Calculated properties

Task: estimate the PET-OMAD-S+D3(BJ) (machine-learned potential) result for CdS₃SeZn₃ (space group Cm, #8).
Answer: volume per atom 20.7 Å³/atom

Task: estimate the r2SCAN+rVV10 result for BiMoSb (space group C2/m, #12).
Answer: volume per atom 25.3 Å³/atom

Q: What does rSCAN give for YScO4 (space group Cm) (+1% biaxial strain in the (001) plane)?
A: The calculated energy gap is 4.01 eV.

Q: What does HSE06 give for Au₄Zr (space group I4/m, #87) (+2% isotropic strain within the (001) plane)?
A: The calculated energy gap is 0.00 eV.

Task: estimate the rVV10 result for C₃₄H₂₆ (space group P1̄, #2).
Answer: distance from hydrogen to the furthest atom in its first coordination sphere 1.094 Å

Task: estimate the PBEsol result for KRbCd2Ru2Cl12 (space group C2).
Answer: magnetization M 0.11 μB per atom

Q: What does LDA give for D019 Fe₃Ge (-3.6% isotropic strain within the (0001) plane)?
A: The magnetization M is 1.19 μB per atom.
Experimentally, unstrained Fe3Ge (hexagonal DO19, P63/mmc) has a saturation moment per atom of 1.637 μB (5 K, VSM magnetometry).

Q: What does HSE06 give for Ba2PbBr3I3 (space group P-62c)?
A: The relative energy E_rel (reference: P6̄2m ordering) is -3.536 meV atom⁻¹.

Q: What does r2SCAN+rVV10 give for C₂Mo₃ (space group P4/mbm, #127) (in the unit cell of Mo₃B₂)?
A: The calculated energy gap is 0.00 eV.
Experiment gives unstrained C2Mo3 (phase not stated) a band gap of 0 eV (metallic, no gap).

Task: estimate the MS-PBEl result for A15 PtV₃ (space group Pm3̄n, #223) (+2% isotropic strain within the (001) plane).
Answer: DOS near E_F (about ±0.2 eV) 1.373 states/eV per atom

Q: What does PET-OMAD-S (machine-learned potential) give for AlAs₄GaIn₈P₆ (space group C2, #5) (remark: without LO-TO splitting)?
A: The maximum zone-center phonon frequency (no LO-TO splitting) is 368 cm⁻¹.

Q: What does LDA give for BCo₂ (space group I4/mcm, #140)?
A: The DOS near E_F (about ±0.4 eV) is 1.085 states/eV per atom, the degree of spin polarisation around E_F is -50.54 % and the maximum local spin moment is 0.986 μB.
In the lab, it shows an ordered moment of 0.8 μB (tetragonal CuAl2-type, for Co).

Task: estimate the r2SCAN result for Au₂CdMn (space group Fm3̄m, #225) (remark: without LO-TO splitting).
Answer: maximum zone-center phonon frequency (no LO-TO splitting) 151 cm⁻¹

Q: What does SevenNet-l3i5 (machine-learned potential) give for AlFeTi (space group I4mm, #107) (remark: doubtful: it relaxed to a cell whose proportions differ from the given one's by over 8%)?
A: The elastic constant C44 is 62.77 GPa, the Poisson's ratio (Hill) is 0.340, the speed of sound (longitudinal, polycrystalline) is 6.391 km s⁻¹, the transverse wave speed c_T in a polycrystalline solid is 3.150 km s⁻¹ and the θ_D^el is 443.9 K.

Task: estimate the r2SCAN+D3(BJ) result for Sb₂Te₃ (space group R3̄m, #166) ((101̄0) biaxial strain, ε_∥ = +1.5%, ε_⊥ = 0).
Answer: calculated energy gap 0.00 eV
Experimentally, unstrained Sb2Te3 (layered quintuple-layer structure, R-3m) has a band gap of 0.2 eV (scanning tunneling spectroscopy).

Task: estimate the r2SCAN result for BeTe₅Zn₄ (space group I4̄, #82).
Answer: volume per atom 27.3 Å³/atom

Task: estimate the r2SCAN+D3(BJ) result for Cu₄HfSe₆Zr (space group Pm, #6) (+1.6% axial strain along [010] at fixed cross-section).
Answer: ⟨d_NN⟩ 2.469 Å, d_min(Se–first shell) 2.445 Å and distance from selenium to the furthest atom in its first coordination sphere 2.809 Å

Task: estimate the PBEsol result for SrGeCl6 (space group Fm-3m).
Answer: E_f -1.34 eV atom⁻¹

Task: estimate the r2SCAN result for CHfNV (space group R3m, #160).
Answer: volume per atom 10.4 Å³/atom

Task: estimate the AM05+SOC result for GeN₂Ti₃ (space group P6₃/mmc, #194).
Answer: calculated energy gap 0.00 eV

Q: What does HSE12s give for Sc2HfIn (space group P4/mmm)?
A: The elastic constant C13 is 71.26 GPa, the elastic constant C33 is 89.05 GPa, the elastic constant C44 is 87.49 GPa, the Poisson's ratio (Hill) is 0.261, the speed of sound (longitudinal, polycrystalline) is 4.469 km s⁻¹ and the transverse wave speed c_T in a polycrystalline solid is 2.542 km s⁻¹.

Task: estimate the vdW-DF2 result for Ga₄GeSb₂Se (space group I4̄2m, #121).
Answer: E_f -0.24 eV atom⁻¹

Q: What does HSE06+BSE give for stillwellite-type BO₅PPb (+2.4% isotropic strain within the (101̄0) plane)?
A: The binding energy of the lowest Q = 0 exciton is 0.757 eV, the E_X (lowest bright state) is 5.199 eV, the strong optical absorption onset E_onset at 10 μm⁻¹ is 5.165 eV, the reflectance at 589 nm is 10.57 % and the index of refraction at 589 nm is 1.964.

Q: What does PBEsol give for WMn4Al (space group F-43m)?
A: The elastic constant C44 is 100.8 GPa, the Poisson's ratio (Hill) is 0.328, the speed of sound (longitudinal, polycrystalline) is 5.983 km s⁻¹, the transverse wave speed c_T in a polycrystalline solid is 3.026 km s⁻¹ and the θ_D^el is 443.1 K.

Q: What does PET-OMAD-S (machine-learned potential) give for AuNb₈ (space group I4/mmm, #139) (+2% isotropic strain within the (001) plane)?
A: The volume per atom is 17.8 Å³/atom.

Task: estimate the PBEsol result for Ir₂Sc₃Zn (space group P4/mmm, #123).
Answer: volume per atom 16.8 Å³/atom

Task: estimate the rev-vdW-DF2 result for MoSe2 (space group P21/m) (-3.6% biaxial strain in the (001) plane, other dimensions held).
Answer: DOS near E_F (about ±0.2 eV) 0.317 states/eV per atom, elastic strain energy 39.51 meV atom⁻¹ and avg. in-plane stress (+ = tension) -8.450 GPa

Task: estimate the HSE06 result for N₂PbZr (space group R3̄m, #166).
Answer: elastic constant C13 77.81 GPa, elastic constant C33 335.8 GPa, elastic constant C44 78.92 GPa, Poisson's ratio (Hill) 0.241, speed of sound (longitudinal, polycrystalline) 5.680 km s⁻¹ and transverse wave speed c_T in a polycrystalline solid 3.318 km s⁻¹

Q: What does LDA give for CoFe₃MnNi (space group Pm, #6) (in the unit cell of MnFe₃PdNi)?
A: The magnetization M is 1.79 μB per atom.

Q: What does optPBE-vdW give for Hf₂S₂Se₄Ti (space group P3̄m1, #164)?
A: The volume per atom is 24.1 Å³/atom.

Task: estimate the r2SCAN result for Cu₂S₄SnZn (space group Ama2, #40) (+0.8% axial strain in the [100] direction).
Answer: reflectance at 589 nm 22.59 %, index of refraction at 589 nm 2.649, extinction coefficient at 589 nm 0.610, index of refraction at 193 nm 2.481 and extinction coefficient at 193 nm 1.708
Experimentally, unstrained Cu2S4SnZn (I-4) has a refractive index of 2.812 (at 619.9 nm, 300 K, spectroscopic ellipsometry).

Q: What does HSE06 give for Ru₂TaZr (space group P4/mmm, #123) (+1.2% axial strain in the [100] direction)?
A: The DOS near E_F (about ±0.2 eV) is 0.607 states/eV per atom, the average band velocity magnitude at E_F is 4.413 10⁵ m/s, the elastic strain energy is 3.080 meV atom⁻¹ and the longitudinal stress in uniaxial tension (+) or compression (−) is 4.426 GPa.